Measurements on Zn2MgO3 (alloy, P63mc) find a band gap of 3.99 eV (film, optical transmission). We ran B3LYP on the Au<sub>Mg</sub> defect (site 1 of 2) in trigonal Zn<sub>2</sub>MgO<sub>3</sub> (space group P3m1) (1 of 6 replaced) and found that its calculated widest gap near the Fermi level is 1.636 eV, its calculated gap between filled and empty levels is 0.000 eV, its net spin moment of the cell is 1 μB and its largest spin moment on one atom is 0.353 μB. When the V<sub>O</sub><sup>0</sup> defect (next to 1 Al and 2 Ga) in monoclinic AlGa<sub>2</sub>InO<sub>6</sub> (space group Cm) (30 atoms per supercell) is calculated with HSE06@PBE, the calculated widest gap near the Fermi level is 2.600 eV and the calculated gap between filled and empty levels is 2.600 eV. When rhombohedral TiSi<sub>6</sub>C<sub>7</sub> (space group R3m) is calculated with r2SCAN+rVV10, the calculated widest gap near the Fermi level is 1.039 eV and the calculated gap between filled and empty levels is 1.039 eV. When undoped CaF2 (Fm-3m) is measured, the band gap is 11.8 eV. We ran DFT-PBEsol on O substituting for F in CaF2 (space group I4/mmm) (under -2% of biaxial strain in the (001) plane, 25% O) and found that its calculated widest gap near the Fermi level is 5.462 eV and its calculated gap between filled and empty levels is 0.000 eV. Measurements on undoped GaP (zinc blende, F-43m) find a band gap of 2.26 eV (indirect). We ran DFT-PBE on the Mg<sub>Ga</sub> defect in GaP (25% Mg doping) and found that its calculated widest gap near the Fermi level is 1.153 eV and its calculated gap between filled and empty levels is 0.000 eV. We ran HSE06@PBE on the V<sub>S</sub><sup>0</sup> defect in a sheet of GaS (36 atoms per supercell) and found that its calculated widest gap near the Fermi level is 1.638 eV and its calculated gap between filled and empty levels is 1.638 eV. When the O<sub>N</sub> defect (next to 1 Hf and 3 Si) in cubic HfGeSi<sub>4</sub>N<sub>8</sub> (space group F-43m) (6.25% O doping) is calculated with DFT-PBE, the calculated widest gap near the Fermi level is 3.027 eV and the calculated gap between filled and empty levels is 0.000 eV. We ran DFT-PBEsol on the Cl<sub>S</sub> defect (next to 3 Cd and 1 Zn) in monoclinic ZnCd<sub>2</sub>MgS<sub>4</sub> (space group Pm) (6.25% Cl doping) and found that its calculated widest gap near the Fermi level is 1.601 eV and its calculated gap between filled and empty levels is 0.000 eV. As measured, Ba0.5Sr0.5TiO3 (alloy, Pm-3m) has an optical gap of 3.2 eV (film, spin-coated at 8000 rpm on Si(100), annealed 850 C, reflectance Tauc plot). When a neutral O vacancy (5-fold site) in BaSrTi2O6 (space group R3m) (40-atom cell) is calculated with HSE03 (remark: doubtful: the moment doesn't fit the electron count, so bands are partly filled on this k-mesh), the calculated widest gap near the Fermi level is 2.300 eV, the calculated gap between filled and empty levels is 0.000 eV, the net spin moment of the cell is 1 μB and the largest spin moment on one atom is 0.136 μB. When HfSSe (space group P3m1) (under +1% of biaxial strain in the (0001) plane) is calculated with PBE+D3(BJ), the calculated widest gap near the Fermi level is 0.689 eV and the calculated gap between filled and empty levels is 0.689 eV. In the lab, undoped In0.5Ga0.5P (alloy) shows a band gap of 1.99 eV (13 K, direct). When the Ga<sub>In</sub><sup>0</sup> defect in trigonal ordered In<sub>0.5</sub>Ga<sub>0.5</sub>P (space group P3m1) (36 atoms per supercell) is calculated with optB88-vdW, the calculated widest gap near the Fermi level is 0.330 eV and the calculated gap between filled and empty levels is 0.330 eV. We ran PBE+D4 on RbLuF4 (space group R-3m) and found that its calculated widest gap near the Fermi level is 6.387 eV and its calculated gap between filled and empty levels is 6.387 eV. When Ge3Si5 (space group Cmm2) is calculated with optB86b-vdW, the calculated widest gap near the Fermi level is 0.399 eV and the calculated gap between filled and empty levels is 0.399 eV. When Al4P3As (space group Amm2) is calculated with hybrid DFT (HSE06), the calculated widest gap near the Fermi level is 2.047 eV and the calculated gap between filled and empty levels is 2.047 eV. Experimentally, MgF2 (P42/mnm) has an optical gap of 11.8 eV (single crystal, approximate one-photon absorption edge). When rutile MgF2 (space group P42/mnm) is calculated with PBEsol+D3(BJ), the calculated widest gap near the Fermi level is 6.934 eV and the calculated gap between filled and empty levels is 6.934 eV. We ran DFT-PBEsol on the Zn<sub>S</sub><sup>0</sup> defect in tetragonal ordered ZnS<sub>0.5</sub>Se<sub>0.5</sub> (space group P-4m2) (32 atoms per supercell) and found that its calculated widest gap near the Fermi level is 1.148 eV and its calculated gap between filled and empty levels is 0.000 eV. In experiments on undoped ZnO (phase not stated), the band gap is 3.37 eV (direct, bulk, approximate). We ran AM05 on the V<sub>Zn</sub><sup>0</sup> defect in orthorhombic ZnO (space group Imm2) (biaxially strained by -4.5% in the (110) plane, cell of 32 atoms) (remark: doubtful: the moment doesn't fit the electron count, so bands are partly filled on this k-mesh) and found that its calculated widest gap near the Fermi level is 0.986 eV and its calculated gap between filled and empty levels is 0.000 eV. As measured, TiO2 (I41/amd) has a band gap of 3.17 eV (powder, 295 K, diffuse reflectance). We ran DFT-PBE on baddeleyite TiO<sub>2</sub> and found that its calculated widest gap near the Fermi level is 2.306 eV and its calculated gap between filled and empty levels is 2.306 eV. We ran HSEsol on the F<sub>O</sub> defect (site 1 of 4) in trigonal TiMg<sub>4</sub>SiO<sub>8</sub> (space group P3m1) (12.5% F doping) and found that its calculated widest gap near the Fermi level is 4.673 eV, its calculated gap between filled and empty levels is 0.611 eV, its net spin moment of the cell is 1 μB and its largest spin moment on one atom is 0.873 μB. We ran DFT-PBEsol on the Ag<sub>Cu</sub> defect in tetragonal CuRbO (space group I4/mmm) (1 of 12 replaced) and found that its calculated widest gap near the Fermi level is 1.098 eV and its calculated gap between filled and empty levels is 1.098 eV. As measured, undoped MgSiO3 (enstatite, Pbca) has a band gap of 8.8 eV (300 K, normal-incidence specular reflectance). We ran PBE0@PBE on the Ge<sub>Si</sub> defect (site 1 of 2) in orthorhombic MgSiO<sub>3</sub> (space group Imm2) (1 of 6 replaced) and found that its calculated widest gap near the Fermi level is 6.595 eV and its calculated gap between filled and empty levels is 6.595 eV. We ran DFT-PBE on Na substituting for Mg in MgIn2S4 (space group I41/amd) (1 in 4) (remark: doubtful: the moment doesn't fit the electron count, so bands are partly filled on this k-mesh) and found that its calculated widest gap near the Fermi level is 1.907 eV and its calculated gap between filled and empty levels is 0.000 eV. When Ga2O3 (R-3c) is measured, the band gap is 5.1 eV (α, corundum). We ran HSE06@PBE on α-Ga<sub>2</sub>O<sub>3</sub> and found that its calculated widest gap near the Fermi level is 4.404 eV and its calculated gap between filled and empty levels is 4.404 eV. In the lab, Mg2SiO4 (forsterite, Pnma) shows a band gap of 8.8 eV (298 K, approximate value). When spinel Mg<sub>2</sub>SiO<sub>4</sub> is calculated with r2SCANh, the calculated widest gap near the Fermi level is 6.529 eV and the calculated gap between filled and empty levels is 6.529 eV. When trigonal SnTiS<sub>2</sub>Se<sub>2</sub> (space group P3m1) is calculated with B3LYP, the calculated widest gap near the Fermi level is 1.314 eV and the calculated gap between filled and empty levels is 1.314 eV. We ran r2SCAN+rVV10 on the V<sub>Al</sub><sup>0</sup> defect (site 4 of 4) in rhombohedral ordered AlP<sub>0.75</sub>Sb<sub>0.25</sub> (space group R3m) (32 atoms per supercell) (remark: doubtful: the moment doesn't fit the electron count, so bands are partly filled on this k-mesh) and found that its calculated widest gap near the Fermi level is 0.592 eV and its calculated gap between filled and empty levels is 0.000 eV. We ran DFT-PBE on the V<sub>Se</sub><sup>0</sup> defect in trigonal ordered CdS<sub>0.75</sub>Se<sub>0.25</sub> (space group P3m1) (32 atoms per supercell) and found that its calculated widest gap near the Fermi level is 1.106 eV and its calculated gap between filled and empty levels is 1.106 eV. We ran B3LYP on the V<sub>Ge</sub><sup>0</sup> defect in tetragonal ordered Ge<sub>0.5</sub>Si<sub>0.5</sub>O<sub>2</sub> (space group P-42<sub>1</sub>m) (24 atoms per supercell) and found that its calculated widest gap near the Fermi level is 3.062 eV, its calculated gap between filled and empty levels is 0.319 eV, its net spin moment of the cell is 4 μB and its largest spin moment on one atom is 0.515 μB. Experiment gives AlGa2N3 (alloy, P63mc) a band gap of 4.09 eV (film, photoluminescence peak). We ran HSE06@PBE on monoclinic AlGa<sub>2</sub>N<sub>3</sub> (space group Cm) and found that its calculated widest gap near the Fermi level is 3.908 eV and its calculated gap between filled and empty levels is 3.908 eV. Experimentally, Mg0.25Zn0.75O (alloy, wurtzite, P63mc) has a band gap of 3.8 eV (film, 300 K, optical absorption). When the V<sub>O</sub><sup>0</sup> defect (site 3 of 4) in trigonal ordered Mg<sub>0.25</sub>Zn<sub>0.75</sub>O (space group P3m1) (32 atoms per supercell) is calculated with DFT-PBEsol, the calculated widest gap near the Fermi level is 0.930 eV and the calculated gap between filled and empty levels is 0.930 eV. When the V<sub>S</sub><sup>0</sup> defect (site 1 of 4) in monoclinic Sb<sub>4</sub>S<sub>4</sub>BrI<sub>3</sub> (space group Pm) (24 atoms per supercell) is calculated with PBE+D3(BJ), the calculated widest gap near the Fermi level is 1.478 eV and the calculated gap between filled and empty levels is 1.478 eV. We ran DFT-PBE on orthorhombic Al<sub>3</sub>BN<sub>4</sub> (space group Cmc2<sub>1</sub>) and found that its calculated widest gap near the Fermi level is 3.725 eV and its calculated gap between filled and empty levels is 3.725 eV.